With r2SCAN+D3(BJ)-ATM, we obtain for In2AlGaSe6 (P1) (at 8 GPa) an atomic volume of 23.0 Å^3/atom.

With GFN1-xTB (tight binding), we obtain for 2H-S₂W (P6₃/mmc) (-0.75% isotropic strain within the (0001) plane) (remark: doubtful: it relaxed to a cell whose proportions differ from the given one's by over 8%) an atomic volume of 16.9 Å^3/atom. In the lab, unstrained S2W (P63/mmc) shows a volume of 17.68 Å³/atom (diffraction).

Calculations on AgSr₂ (Pnnm) (pressurized to 4 GPa) with AM05 yield an atomic volume of 35.2 Å^3/atom.

With MACE-MPA-0 (machine-learned potential), we obtain for EuGe₂Ir₂ (Fmmm) an atomic volume of 18.9 Å^3/atom.

Calculations on CoPt₃ (Pm3̄m) with r²SCAN yield an atomic volume of 14.5 Å^3/atom. Experiment gives it a volume of 14.06 Å³/atom (diffraction).

With MACE-MPA-0 (machine-learned potential), we obtain for L10 CoPt (P4/mmm) (-2.4% uniaxial strain along [110]) an atomic volume of 13.5 Å^3/atom. When unstrained CoPt (P4/mmm) is measured, the volume is 13.34 Å³/atom (diffraction).

With r2SCAN0+SOC, we obtain for Cd₄HgSeTe₄ (I4̄) ([110] axis strained uniaxially by -2.4%) an atomic volume of 33.1 Å^3/atom.

Calculations on BiSeCl (P3m1) with HSE06+D3 yield an atomic volume of 30.4 Å^3/atom.

With BLYP, we obtain for Ag₃Pt (Pm3̄m) an atomic volume of 18.4 Å^3/atom.

With HSE, we obtain for MnCuZn6 (P4/mmm) an atomic volume of 14.4 Å^3/atom.

With vdW-DF, we obtain for CaPdAgZn (R3m) an atomic volume of 22.1 Å^3/atom.

With optPBE-vdW, we obtain for MnPbPd₂ (Fm3̄m) an atomic volume of 17.8 Å^3/atom.

With MACE-MPA-0 (machine-learned potential), we obtain for CuHg2InTe4 (Cm) (+2.4% biaxial strain in the (010) plane) an atomic volume of 35.0 Å^3/atom.

Calculations on GaGeV₄ (P4/mmm) with GGA-PBEsol yield an atomic volume of 13.3 Å^3/atom.

With GAM, we obtain for AuCNb₂ (R3̄m) an atomic volume of 15.1 Å^3/atom.

Calculations on AsBaBrSr (R3m) with r²SCAN yield an atomic volume of 36.0 Å^3/atom.

With MS-B86bl, we obtain for Ba₂IrO₆Zn (Fm3̄m) (pressurized to 3 GPa) (remark: not the ground state) an atomic volume of 13.3 Å^3/atom.

With optB86b-vdW, we obtain for MoSi₄Ta₂Ti (Pmm2) an atomic volume of 15.4 Å^3/atom.

Calculations on CCdN₂ (I4̄2d) (+1.5% isotropic strain within the (100) plane) with HSE yield an atomic volume of 17.1 Å^3/atom. As measured, unstrained CCdN2 (R-3m) has a volume of 13.10 Å³/atom (diffraction).

Calculations on Cl₆CsSnY (P312) with r²SCAN yield an atomic volume of 37.9 Å^3/atom.

Calculations on Al₃Mn₂V (P4/mmm) with HSE (remark: doubtful) yield an atomic volume of 14.8 Å^3/atom.

With r²SCAN, we obtain for Ga2Se3 (Cm) an atomic volume of 27.9 Å^3/atom. Measurements on Ga2Se3 (Cc) find a volume of 24.56 Å³/atom (diffraction).

Calculations on RuTiW₂ (Immm) with AM05 yield an atomic volume of 14.8 Å^3/atom.

With AM05, we obtain for Cd3PFI2 (Pm) an atomic volume of 32.6 Å^3/atom.

With r²SCAN, we obtain for Mo₃Ti (Immm) an atomic volume of 15.5 Å^3/atom.

Calculations on HfNZr₂ (C2) ([100] axis strained uniaxially by -1%) with MACE-MPA-0 (machine-learned potential) yield an atomic volume of 17.9 Å^3/atom.

With r2SCAN-L, we obtain for Hg₃S₂Te (P3m1) an atomic volume of 29.8 Å^3/atom.

Calculations on AgAl4 (R-3m) with GGA-PBEsol yield an atomic volume of 16.2 Å^3/atom.

Calculations on Cl₂F₂KRb (Cmcm) with r²SCAN yield an atomic volume of 23.4 Å^3/atom.

Calculations on BMo₂ (P3̄1m) with HISS yield an atomic volume of 12.7 Å^3/atom. In the lab, BMo2 (I4/mcm) shows a volume of 12.15 Å³/atom (diffraction).

Calculations on AgAuS (P2₁/m) (-2% isotropic strain within the (100) plane) with HSE06+D3(BJ) yield an atomic volume of 21.0 Å^3/atom.

With GFN1-xTB (tight binding), we obtain for SnSi2Ge2 (Cm) (at 1.5 GPa) an atomic volume of 24.2 Å^3/atom.